When monoclinic SnGe3 [Cm] is calculated with r²SCAN, the V/N is 25.9 A^3/atom.

When WReTeSe3 [Pmn21] is calculated with rVV10, the V/N is 22.6 A^3/atom.

We ran HSE on β-hafnium molybdate and found that its V/N is 13.0 A^3/atom.

When hexagonal Au5In [P-6m2] is calculated with optPBE-vdW, the V/N is 19.2 A^3/atom.

We ran HSE on Au5Ge [C2/m] (remark: doubtful: it relaxed to a cell whose proportions differ from the given one's by over 8%) and found that its V/N is 17.6 A^3/atom.

When tetragonal Sc4HfZrCo6 [I4/mmm] is calculated with r²SCAN, the V/N is 15.8 A^3/atom.

When tetragonal CaPt2Ge2 [I4/mmm] is calculated with HSE, the V/N is 19.0 A^3/atom.

When orthorhombic PtAu5 [Cmmm] is calculated with r²SCAN, the V/N is 17.1 A^3/atom.

We ran TM on tetragonal rutile tin(IV) oxide (-1% biaxial strain in the (100) plane) and found that its V/N is 12.2 A^3/atom. Experiment gives unstrained SnO2 (P42/mnm) a volume of 11.91 Å³/atom (diffraction).

We ran PET-OMAD-S (machine-learned potential) on rock-salt strontium monosulfide [Fm-3m] (-0.8% uniaxial strain along [111]) and found that its V/N is 26.5 A^3/atom. In the lab, unstrained SrS (Fm-3m) shows a volume of 27.26 Å³/atom (diffraction).

We ran GGA-PBEsol on orthorhombic FrK3I4 [Cmmm] and found that its V/N is 47.1 A^3/atom.

We ran optB88-vdW on ScLiSSe [R3m] and found that its V/N is 21.2 A^3/atom.

When monoclinic Al2P2Se5S [Cm] is calculated with r2SCAN+D3(BJ), the V/N is 25.3 A^3/atom.

We ran r²SCAN on orthorhombic Nb3W3Mo3MnFe2 [Imm2] (remark: doubtful) and found that its V/N is 15.2 A^3/atom.

When tetragonal Sr4SnTe5 [I4/mmm] is calculated with WC, the V/N is 35.4 A^3/atom.

When Pb2AsI [R-3m] is calculated with GGA-PBEsol, the V/N is 31.9 A^3/atom.